- ordered Ga0.4Al0.6As0.4Sb0.6 in R3m, #160, external pressure of 1.5 GPa: AM05 theoretical lowest direct band-gap energy E_dir 0.488 eV
- ilmenite-type SnZnO3, +3% biaxial (0001) strain at constant perpendicular cell length: DFT-HSE06 theoretical lowest direct band-gap energy E_dir 3.046 eV; vs lab value: unstrained SnZnO3 (R-3): band gap 3.7 eV (powder, optical absorption)
- hexagonal LiZnSb in P63mc: DFT-HSE06 theoretical lowest direct band-gap energy E_dir 1.065 eV
- ordered Ga0.5Al0.5P0.5As0.5 in R3m, #160, under uniaxial strain of -2% in the [0001] direction: DFT (LDA) theoretical lowest direct band-gap energy E_dir 1.034 eV
- MgBe2SeS2 in Cc, +1.2% uniaxial strain along [001]: DFT-HSE06 theoretical lowest direct band-gap energy E_dir 3.981 eV, E(ε) − E(0) 0.823 meV atom⁻¹, uniaxial tensile stress (negative in compression) 1.243 GPa
- ordered Sn0.25Si0.75 in P-3m1, #164, external pressure of 1.5 GPa: SCAN0 (remark: doubtful) theoretical lowest direct band-gap energy E_dir 1.484 eV
- copper tin sulfide (Cu2SnS3) in Cc, #9: DFT-HSE06 theoretical lowest direct band-gap energy E_dir 0.542 eV
- Ge in Pbam, #55: r2SCAN+rVV10 theoretical lowest direct band-gap energy E_dir 0.621 eV
- Ag2ZnO2 in Ibam: optB86b-vdW+U theoretical lowest direct band-gap energy E_dir 0.632 eV
- Hg2Cd4S3Se3 in P3m1: GW (G0W0 from r2SCAN) theoretical lowest direct band-gap energy E_dir 0.830 eV
- ordered In0.5Al0.5P0.25As0.75 in P-4m2, #115, (110) plane strained biaxially by -1%: DFT-HSE06 theoretical lowest direct band-gap energy E_dir 1.683 eV, E(ε) − E(0) 1.641 meV atom⁻¹, avg. in-plane stress (+ = tension) -1.067 GPa
- aluminum telluride (Al2Te5) in I4/m, #87: DFT-PBEsol theoretical lowest direct band-gap energy E_dir 1.458 eV
- reidite (ZrSiO4): DD-RSH-CAM theoretical lowest direct band-gap energy E_dir 7.634 eV
- NaHSe in R-3m, #166: DFT-HSE06 theoretical lowest direct band-gap energy E_dir 3.552 eV
- scandium gold oxide (ScAuO2) in R-3m, #166: WC theoretical lowest direct band-gap energy E_dir 1.860 eV
- rubidium strontium osmium oxide (Rb2SrOsO6) in Fm-3m, #225: DFT (LDA) theoretical lowest direct band-gap energy E_dir 1.004 eV
- ordered Cu2SnSe1.5S0.5Te in P1, #1: PBEsol+D3(BJ)+U (remark: doubtful: the gap is so narrow that the bands may be crossed or inverted) theoretical lowest direct band-gap energy E_dir 0.042 eV
- ordered In0.25Al0.75Sb in Pmm2, #25, uniaxial strain ∥ [100]: +1.6%, transverse dimensions constant: PBE0 theoretical lowest direct band-gap energy E_dir 2.160 eV
- ordered Ga0.5Al0.5As0.5Sb0.5 in R3m, #160: HISS+SOC theoretical lowest direct band-gap energy E_dir 0.441 eV
- SrBaNCl in R3m, #160: DFT-PBEsol theoretical lowest direct band-gap energy E_dir 1.466 eV
- potassium sodium titanium fluoride (KNaTiF6) in P312, #149, +3% biaxial (10-10) strain at constant perpendicular cell length: MS1 theoretical lowest direct band-gap energy E_dir 5.699 eV
- intermetallic CaBi in P63/mmc, #194, +1.6% biaxial (0001) strain at constant perpendicular cell length: DFT-HSE06 (remark: doubtful: the k-points may have missed a band edge, or a crossing of bands) theoretical lowest direct band-gap energy E_dir 0.511 eV
- ordered Rb0.5K0.5H in R3m, #160: DD-r2SCANH theoretical lowest direct band-gap energy E_dir 5.998 eV
- ordered Mg0.5Zn0.5O in R3m, #160, (0001) plane strained biaxially by -1.5%: DFT-HSE06 theoretical lowest direct band-gap energy E_dir 3.202 eV; vs lab value: Mg0.5Zn0.5O (alloy, P63mc): band gap 4.5 eV (film)